SrHOCl [P63mc], (11-20) surface, 10.3 Å film | vdW-DF3-opt2 (remark: doubtful: it includes the strain energy of another functional's geometry) | surface energy γ 0.57 J/m2
AlIn2Zr (100) surface [#139], 8.2 Å film | SCAN+rVV10 (remark: doubtful) | density of electronic states g(E) within roughly 0.2 eV on either side of the Fermi level 0.690 states/eV per atom
Al4IrRh, (010) film, about 7 Å thick (on the ordered crystal's own axes) | r2SCAN | E_vac − EF 4.54 eV
La3RuTe (010) surface [#12], 4.3 Å film | r2SCAN | E_vac − EF 2.42 eV
Au14CuGe [#38], neutral Au-site vacancy (V_Au) (site 4 of 7), 32-atom cell, from the pure elements | r2SCAN | defect formation enthalpy ΔHf 0.21 eV
B2 RuSi, Sb on the Ru site (Sb_Ru), 1 in 16 | AM05 | density of electronic states g(E) within roughly 0.4 eV on either side of the Fermi level 0.299 states/eV per atom
ThCr2Si2-type Co2NdP2 | r2SCAN | density of electronic states g(E) within roughly 0.2 eV on either side of the Fermi level 0.402 states/eV per atom | spin polarization near the Fermi level 12.88 % | largest local magnetic moment (spin contribution) 2.744 Bohr magnetons; vs observed: ordered moment 2.78 μB (for Nd, 2 K, neutron powder diffraction)
Cd4S4TeZn [#119] | r2SCAN | electron effective mass 0.14 m_0
CuO [#131], Ge on the O site (Ge_O), 25% Ge | MS2 | density of electronic states g(E) within roughly 0.4 eV on either side of the Fermi level 0.146 states/eV per atom
Ga2La5 (001) surface [#15], 13.0 Å film | mBEEF | density of electronic states g(E) within roughly 0.2 eV on either side of the Fermi level 1.190 states/eV per atom
CoPd3Ni3 [Imm2] | HISS | theoretical band gap 0.00 eV
Rh4Co [C2/m], (001) surface, 11.2 Å film | r2SCAN | surface energy γ 2.38 J/m2